## Ba2SrPbTe4 (P2/m)
MS2 results
energy of formation: -1.47 eV/atom

## Cd2Al2S2Se3 (P-3m1)
r2SCAN+D3(BJ) results
volume: 23.1 Å³/atom

## Al4BNAs4 (R3m)
DFT-LDA results
energy of formation: -0.33 eV/atom

## Li2In (I4/mmm), lattice fixed to that of Mg2In
DFT (PBEsol) results
density of states within about 0.2 eV of the Fermi level: 0.351 states/eV per atom
Drude plasma energy (mean over directions): 6.386 eV
Drude plasma energy (in the basal plane): 6.934 eV
Drude plasma energy (along c): 5.120 eV
resistivity times mean free path, ρλ (mean over directions): 12.92 10⁻¹⁶ Ω m²
resistivity times mean free path, ρλ (in the basal plane): 11.32 10⁻¹⁶ Ω m²

## TiMo2Pt (F-43m)
MS1 results
volume: 15.4 Å³/atom

## AlN (F-43m), [111] axis strained uniaxially by +1.5%
DFT (PBEsol) results
remark: without LO-TO splitting
top optical phonon: 646 cm-1
lab value: AlN (F-43m): highest zone-centre phonon 646 cm⁻¹ (film, infrared spectroscopic ellipsometry)

## Ta3NbV2N6 (P-6)
DFT (PBEsol) results
bulk modulus: 303 GPa

## TaTiPd2 (P4mm)
r2SCAN meta-GGA results
remark: without LO-TO splitting
top optical phonon: 268 cm-1

## CaFeO4 (I41/a)
r2SCAN+rVV10 results
theoretical smallest direct gap: 1.486 eV

## In2MnZnF6 (Fm-3m), +2% biaxial strain parallel to (110), zero out-of-plane strain
DFT (PBEsol) results
net moment: 0.50 μB/atom

## β-Si3N4, sheared by +3.38% between the [0001] and [1-100] axes
MACE-MPA-0 (machine-learned potential) results
energy relative to the unstrained cell: 4.152 meV/atom
shear stress: 3.706 GPa

## ordered Cd0.75Zn0.25Se (P-4m2)
DFT (PBEsol) results
energy of formation: -0.57 eV/atom

## Ag2HgGeSe3Te (Cm), P = 2 GPa
DFT-LDA results
volume: 25.2 Å³/atom

## K2ThSb2 (P-3m1)
r2SCAN meta-GGA results
density: 4.841 g/cm³
mean distance to the nearest neighbour: 3.302 Å
lattice constant a: 4.919 Å
lattice constant c: 9.064 Å
mean distance from the K site to its 7 nearest neighbours: 3.573 Å

## GeS2 (I4/mcm)
HSE06 hybrid DFT results
volume: 19.2 Å³/atom
lab value: GeS2 (I-42d): volume 22.88 Å³/atom (diffraction)

## TiSi2-type TiGe2, biaxial ε∥ = +0.5%, (001) plane
DFT-LDA results
density of states within about 0.2 eV of the Fermi level: 0.342 states/eV per atom
energy relative to the unstrained cell: 0.503 meV/atom
mean in-plane stress, positive in tension: 1.229 GPa

## K2HfTeO6 (Fm-3m), [001] axis strained uniaxially by +2.4%
r2SCAN+D3(BJ) results
volume: 12.9 Å³/atom

## CaCo2O6 (P-31m)
HSE06 hybrid DFT results
remark: doubtful: the cells may be in different spin or electronic states, so their differences needn't come from the stated change
volume: 11.2 Å³/atom

## wurtzite InP (P63mc), -3% biaxial strain in the (10-10) plane
GFN1-xTB (tight binding) results
energy relative to the unstrained cell: 17.62 meV/atom
mean in-plane stress, positive in tension: -3.534 GPa

## 1T-PdSe2 (P-3m1), -1% uniaxial strain along [0001]
HSE06 hybrid DFT results
remark: without LO-TO splitting
top optical phonon: 247 cm-1
lab value: unstrained PdSe2 (orthorhombic puckered pentagonal layered, Pbca): highest zone-centre phonon 271.5 cm⁻¹ (300 K, Raman)

## CsKRb2Li4Te4 (I4mm), +1.5% biaxial strain parallel to (001), zero out-of-plane strain
HLE16 results
theoretical band gap: 3.59 eV

## TaTiMoS6 (P3m1)
DFT (PBEsol) results
density of states within about 0.2 eV of the Fermi level: 0.409 states/eV per atom

## NaAgGa2S4 (I-4)
DFT (PBEsol) results
theoretical smallest direct gap: 1.657 eV

## CsWBr6 (R-3m), biaxial ε∥ = +3%, (0001) plane
AM05 results
density of states within about 0.2 eV of the Fermi level: 1.399 states/eV per atom